First-principles data

Task: estimate the r²SCAN result for IrZr3C (Cmcm).
Answer: mean atomic volume 17.4 Å3/atom

Q: What does r2SCAN+rVV10 give for PtCaSr3 (C2/c)?
A: The mean atomic volume is 42.6 Å3/atom.

Task: estimate the r2SCAN+rVV10 result for C14H13NO2 (P-1).
Answer: mean atomic volume 9.2 Å3/atom
Measurements on it find a volume of 9.79 Å³/atom (296 K, diffraction).

Q: What does r2SCAN+rVV10 give for In3Se2 (Fdd2)?
A: The mean atomic volume is 25.5 Å3/atom.

Q: What does r2SCAN+rVV10 give for GdTlSe2 (R-3m)?
A: The mean atomic volume is 29.1 Å3/atom.

Q: What does r²SCAN give for Ga2Ni2Ti (Pmmn)?
A: The mean atomic volume is 14.0 Å3/atom.

Task: estimate the r²SCAN result for Al2Ag3Sc (P63/mmc).
Answer: mean atomic volume 17.5 Å3/atom

Task: estimate the r²SCAN result for AlTiSc2N (P4/mmm).
Answer: mean atomic volume 16.0 Å3/atom

Task: estimate the r2SCAN+U result for CuCr2PuO8 (Cmmm).
Answer: mean atomic volume 10.9 Å3/atom

Task: estimate the r2SCAN+rVV10 result for TbNaSe2 (R-3m).
Answer: mean atomic volume 25.3 Å3/atom

Q: What does r2SCAN+rVV10 give for BaBi (C2/m)?
A: The mean atomic volume is 41.6 Å3/atom.

Q: What does r²SCAN give for Ti4TaFe5 (P4/mmm)?
A: The mean atomic volume is 13.1 Å3/atom.

Task: estimate the r²SCAN result for Rb3KRu2O8 (P-3m1).
Answer: mean atomic volume 19.5 Å3/atom

Task: estimate the r²SCAN result for MgPt6In (P4/mmm).
Answer: mean atomic volume 15.7 Å3/atom

Q: What does r²SCAN give for U2Ga3Al (P63/mmc)?
A: The mean atomic volume is 19.1 Å3/atom.

Q: What does r²SCAN give for Cu12Sb3AsS16 (Amm2)?
A: The mean atomic volume is 19.1 Å3/atom.

Q: What does r²SCAN give for Ru5Sc2B2As (P4/mbm)?
A: The mean atomic volume is 13.0 Å3/atom.

Q: What does r²SCAN give for IrRhMgGe (F-43m)?
A: The mean atomic volume is 14.0 Å3/atom.

Task: estimate the r2SCAN+rVV10 result for SrBa2SiO (P4/mmm).
Answer: mean atomic volume 28.8 Å3/atom

Task: estimate the r2SCAN+rVV10 result for SnSr3S4 (Pmmm).
Answer: mean atomic volume 26.6 Å3/atom

Task: estimate the r2SCAN+U+rVV10 result for RbAgCrBr6 (P312).
Answer: mean atomic volume 33.1 Å3/atom

Q: What does r²SCAN give for Al4NiEr (Cmcm)?
A: The mean atomic volume is 16.8 Å3/atom.

Task: estimate the r²SCAN result for Sc8C3NS3 (R-3m).
Answer: mean atomic volume 15.6 Å3/atom

Task: estimate the r2SCAN+rVV10 result for V2PdSe4S2 (C2/m).
Answer: mean atomic volume 19.3 Å3/atom

Q: What does r2SCAN+rVV10 give for Bi3YLa2 (P-3m1)?
A: The mean atomic volume is 34.6 Å3/atom.

Task: estimate the r²SCAN result for FeRu3Ir4 (C2/m).
Answer: mean atomic volume 13.8 Å3/atom

Task: estimate the r2SCAN+rVV10 result for PuAgBr4 (C2/m).
Answer: mean atomic volume 31.0 Å3/atom

Q: What does r²SCAN give for Cs4O12Cl (Im-3)?
A: The mean atomic volume is 22.5 Å3/atom.

Q: What does r²SCAN give for InAu6Cu5 (P2/m)?
A: The mean atomic volume is 15.3 Å3/atom.

Task: estimate the r²SCAN result for Rh2SrSb2 (C2/m).
Answer: mean atomic volume 23.1 Å3/atom

Q: What does r²SCAN give for SrHF (strontium hydride fluoride) (Pnma)?
A: The mean atomic volume is 16.4 Å3/atom.

Q: What does r²SCAN give for Ag2AsO4 (Fddd)?
A: The mean atomic volume is 13.5 Å3/atom.